According to r2SCAN+SOC, Cu$_3$Nb (space group P6$_3$/mmc) has a volume of 13.3 Å³ per atom.
At the HSE06+D3(BJ) level, ZrSSe (space group P3m1) shows a volume of 22.6 Å³ per atom.
In the lab, SnO2 (P42/mnm) shows a volume of 11.92 Å³/atom (diffraction). According to r2SCAN meta-GGA, alpha-PbO2-type SnO$_2$ has a volume of 11.9 Å³ per atom.
According to MACE-MPA-0 (machine-learned potential), Li5CuO4 (space group C2/m) has a volume of 10.0 Å³ per atom.
Measurements on unstrained Ir (Fm-3m) find a volume of 14.15 Å³/atom (diffraction). At the DFT-LDA level, face-centered cubic Ir (uniaxially strained by +0.8% along [110]) shows a volume of 13.8 Å³ per atom.
According to r2SCAN+SOC, Ga$_2$In$_2$Ba (space group I4/mmm) (under 4 GPa pressure) has a volume of 24.1 Å³ per atom.
At the SCAN+rVV10 level, CoAu$_7$ (space group Fm$\bar{3}$m) (remark: not the ground state) shows a volume of 16.4 Å³ per atom.
According to CHGNet 0.3.0 (machine-learned potential), Co$_2$LaB$_2$ (space group I4/mmm) (under 3 GPa pressure) has a volume of 12.7 Å³ per atom.
According to optB88-vdW, HfGe$_3$S$_2$Se$_6$ (space group Pm) has a volume of 23.9 Å³ per atom.
At the DFT (PBEsol) level, CdAg$_2$GeO$_4$ (space group I$\bar{4}$) shows a volume of 14.8 Å³ per atom.
According to PET-OMat-S (machine-learned potential), W$_3$NbCN$_3$ (space group P3m1) has a volume of 10.6 Å³ per atom.
At the r2SCAN+D4 level, InSe (space group Pnnm) shows a volume of 26.8 Å³ per atom.
At the r2SCAN+SOC level, weberite-type TaLa$_3$O$_7$ (space group Cmcm) (uniaxially strained by -2% along [010]) shows a volume of 14.8 Å³ per atom.
At the optB88-vdW level, GaPtZr (space group P6$_3$/mmc) shows a volume of 17.4 Å³ per atom.
According to DFT (PBEsol), ordered CdS$_{0.25}$Se$_{0.75}$ (space group R3m) (+2% biaxial strain parallel to (0001)) has a volume of 27.8 Å³ per atom.
According to MS0, GaAsTe$_2$ (space group R$\bar{3}$m) has a volume of 25.3 Å³ per atom.